{"compound": "Al1 Bi1 O3", "space_group": "R-3c, no. 167", "method": "r²SCAN", "gap slope with pressure [meV/GPa]": 7.4, "calculated gap slope with log volume [eV]": -1.47, "calculated least direct gap slope with log volume [eV]": -0.42, "hydrostatic bulk modulus [GPa]": 198}
{"compound": "zirconium disulfide (ZrS2)", "space_group": "P63mc, no. 186", "method": "r2SCAN+rVV10", "gap slope with pressure [meV/GPa]": -143, "calculated gap slope with log volume [eV]": 4.01, "calculated least direct gap slope with log volume [eV]": 3.85, "hydrostatic bulk modulus [GPa]": 28.1, "experimental value": "ZrS2 (P-3m1): bulk modulus 32.7 GPa (powder, synchrotron XRD without pressure medium)"}
{"compound": "Ca1 F4 Sn1", "space_group": "P4/mmm, no. 123", "method": "r²SCAN", "gap slope with pressure [meV/GPa]": -17.0, "calculated gap slope with log volume [eV]": 1.40, "calculated least direct gap slope with log volume [eV]": 2.55, "hydrostatic bulk modulus [GPa]": 82.6}
{"compound": "zinc tungstate (ZnWO4)", "space_group": "C2/c, no. 15", "method": "r2SCAN+rVV10", "gap slope with pressure [meV/GPa]": -108, "calculated gap slope with log volume [eV]": 4.59, "calculated least direct gap slope with log volume [eV]": 4.43, "hydrostatic bulk modulus [GPa]": 42.3, "experimental value": "ZnWO4 (wolframite, P2/c): bulk modulus 145 GPa (powder, high-pressure x-ray diffraction)"}
{"compound": "K2 O6 Si2 Zn1", "space_group": "C2221, no. 20", "method": "r²SCAN", "gap slope with pressure [meV/GPa]": 80.1, "calculated gap slope with log volume [eV]": -4.16, "calculated least direct gap slope with log volume [eV]": -4.15, "hydrostatic bulk modulus [GPa]": 52.0}
{"compound": "Rb2NbCl6", "space_group": "I4/mmm", "method": "r2SCAN+rVV10", "gap slope with pressure [meV/GPa]": -44.8, "calculated gap slope with log volume [eV]": 0.84, "calculated least direct gap slope with log volume [eV]": 0.84, "log moment slope with log volume": 0.08, "hydrostatic bulk modulus [GPa]": 18.7}
{"compound": "Gd2 O7 V2", "space_group": "Fd-3m, no. 227", "method": "r2SCAN+U", "gap slope with pressure [meV/GPa]": -2.0, "calculated gap slope with log volume [eV]": 0.41, "calculated least direct gap slope with log volume [eV]": 0.03, "log moment slope with log volume": 0.10, "hydrostatic bulk modulus [GPa]": 208}
{"compound": "O22 Sn5 W8", "space_group": "P63/m, no. 176", "method": "r2SCAN+U", "gap slope with pressure [meV/GPa]": -9.9, "calculated gap slope with log volume [eV]": 0.72, "calculated least direct gap slope with log volume [eV]": 0.60, "hydrostatic bulk modulus [GPa]": 72.8}
{"compound": "Cd2Ge2As3P", "space_group": "C2", "method": "r2SCAN+rVV10", "gap slope with pressure [meV/GPa]": 87.8, "calculated gap slope with log volume [eV]": -5.89, "calculated least direct gap slope with log volume [eV]": -5.89, "hydrostatic bulk modulus [GPa]": 67.0}
{"compound": "C16H18CuO10", "space_group": "P-1, no. 2", "method": "r2SCAN+rVV10", "gap slope with pressure [meV/GPa]": -11.7, "calculated gap slope with log volume [eV]": 0.17, "calculated least direct gap slope with log volume [eV]": 0.08, "hydrostatic bulk modulus [GPa]": 14.4}
{"compound": "Ga2 Mg2 S4 Se1", "space_group": "P-3m1, no. 164", "method": "r2SCAN+rVV10", "gap slope with pressure [meV/GPa]": 66.3, "calculated gap slope with log volume [eV]": -2.82, "calculated least direct gap slope with log volume [eV]": -2.82, "hydrostatic bulk modulus [GPa]": 42.6}
{"compound": "SrCaAuSb", "space_group": "F-43m", "method": "r2SCAN+rVV10", "gap slope with pressure [meV/GPa]": -29.2, "calculated gap slope with log volume [eV]": 1.37, "hydrostatic bulk modulus [GPa]": 46.8}
{"compound": "C4H10ClNO3", "space_group": "P21, no. 4", "method": "r2SCAN+rVV10", "gap slope with pressure [meV/GPa]": 37.8, "calculated gap slope with log volume [eV]": -0.56, "calculated least direct gap slope with log volume [eV]": -0.72, "hydrostatic bulk modulus [GPa]": 14.8}
{"compound": "Ba2 O6 Ta1 V1", "space_group": "I4/mmm, no. 139", "method": "r2SCAN+U", "gap slope with pressure [meV/GPa]": -20.7, "calculated gap slope with log volume [eV]": 3.46, "calculated least direct gap slope with log volume [eV]": 2.94, "log moment slope with log volume": 0.37, "hydrostatic bulk modulus [GPa]": 167}
{"compound": "half-Heusler ScAuSn", "space_group": "F-43m", "method": "r²SCAN", "gap slope with pressure [meV/GPa]": 5.7, "calculated gap slope with log volume [eV]": -0.58, "calculated least direct gap slope with log volume [eV]": -2.56, "hydrostatic bulk modulus [GPa]": 101}
{"compound": "metanatrolite (Na2Al2Si3O10)", "space_group": "C2, no. 5", "method": "r²SCAN", "gap slope with pressure [meV/GPa]": 82.2, "calculated gap slope with log volume [eV]": -3.57, "calculated least direct gap slope with log volume [eV]": -3.57, "hydrostatic bulk modulus [GPa]": 43.4}